Ga2B2N3As in Pmm2, 4 GPa; rev-vdW-DF2; V/N 12.8 A^3/atom
CsCl-type PdIn; PBE; V/N 18.3 A^3/atom
InF3 in R-3c, at 4 GPa; PET-OMAD-S (machine-learned potential); V/N 13.2 A^3/atom [expt.: InF3 (R-3c) at ambient pressure: volume = 15.19 Å³/atom (diffraction)]
B3As2Sb in P3m1, uniaxially strained by -1.6% along [0001]; MACE-MPA-0 (machine-learned potential); V/N 15.3 A^3/atom